Computed values

At the r2SCAN meta-GGA level, Y2IrIn8 (P4/mmm) shows a calculated band gap of 0.00 eV.
According to HSE06 hybrid DFT, zinc metaborate (ZnB2O4) (C2) has a calculated band gap of 6.04 eV.
According to HSE06 with spin-orbit coupling, Cu3PSe3S (Pmn21) has a calculated band gap of 1.35 eV.
Experiment gives KSnSb (P63mc) an optical gap of 0.54 eV (from a Tauc plot for an indirect gap, at an unstated temperature, by diffuse reflectance). According to HSE06 hybrid DFT, KSnSb (R3m) has a calculated band gap of 0.85 eV.
At the HSE06 hybrid DFT level, RbNbCl6 (R-3) shows a calculated band gap of 3.32 eV.
In experiments on KNa2Sb (Fm-3m), the band gap is 1.0 eV. At the HSE06 hybrid DFT level, KNa2Sb (Fm-3m) shows a calculated band gap of 1.39 eV.
According to HSE06 hybrid DFT, Cs2SrBeI6 (Cmc21) has a calculated band gap of 4.84 eV.
At the r2SCAN meta-GGA level, Na2SnTeO6 (P21/c) shows a calculated band gap of 2.08 eV.
According to G0W0 with spin-orbit coupling, RbCl3 (R-3m) has a calculated band gap of 5.32 eV.
At the HSE06 hybrid DFT level, KSr2NF2 (P-3m1) shows a calculated band gap of 2.41 eV.
At the HSE06 hybrid DFT level, AcAgTe2 (P-421m) shows a calculated band gap of 1.82 eV.
According to HSE06 hybrid DFT, HfSeS (P3m1) has a calculated band gap of 1.32 eV.
According to r2SCAN+rVV10, Bi2CdTe4 (R-3m) has a calculated band gap of 0.68 eV.
At the r2SCAN+rVV10 level, CsScO2 (I-42d) shows a calculated band gap of 4.49 eV.
At the r2SCAN meta-GGA level, YBe2Al3 (P6/mmm) shows a calculated band gap of 0.00 eV.
According to DD-r2SCANH with spin-orbit coupling, LaIrS3 (Cmcm) has a calculated band gap of 1.46 eV.
According to r2SCAN+rVV10, Pb3O2(CO3) (P21/m) has a calculated band gap of 2.80 eV.
Experimentally, CdSb (Pbca) has a band gap of 0.5 eV. At the r2SCAN meta-GGA level, CdSb (Immm) shows a calculated band gap of 0.00 eV.
According to HSE06 hybrid DFT, Na2AgBi (P63/mmc) has a calculated band gap of 0.00 eV.
At the r2SCAN meta-GGA level, RbNaSiO3 (Cc) shows a calculated band gap of 4.67 eV.
Experiment gives SrGa2Te4 (I4/mcm) a band gap of 0.93 eV (powder, 295 K, diffuse reflectance). According to HSE06 hybrid DFT, SrGa2Te4 (I422) has a calculated band gap of 1.03 eV.
According to HSE06 hybrid DFT, Hg3SnF6 (P-1) has a calculated band gap of 2.43 eV.
According to r2SCAN meta-GGA, LiSn3 (F-43m) has a calculated band gap of 0.00 eV.
At the HSE06 hybrid DFT level, CsSb(PO4)2 (R-3) shows a calculated band gap of 5.25 eV.
In experiments on NaSbTe2 (alloy, Fm-3m), the band gap is 0.47 eV. According to HSE06 hybrid DFT, NaSbTe2 (C2/c) has a calculated band gap of 0.72 eV.
At the r2SCAN+rVV10 level, Ruddlesden–Popper Sr3Zr2O7 (Cmc21) shows a calculated band gap of 4.33 eV.
According to HSE06 hybrid DFT, GeSbTe2Cl (R3m) has a calculated band gap of 1.20 eV.
According to r2SCAN meta-GGA, α-lead(II) orthovanadate (C2) has a calculated band gap of 3.17 eV.
At the HSE06 hybrid DFT level, NiGe3P4 (P-43m) shows a calculated band gap of 0.40 eV.
According to r2SCAN meta-GGA, Li3N-type trisodium nitride has a calculated band gap of 0.00 eV.
According to GW (G0W0@r2SCAN), PtSc6Br10 (P-1) (start: r²SCAN) has a calculated band gap of 1.48 eV.
According to r2SCAN meta-GGA, GeTaN3 (Cc) has a calculated band gap of 2.78 eV.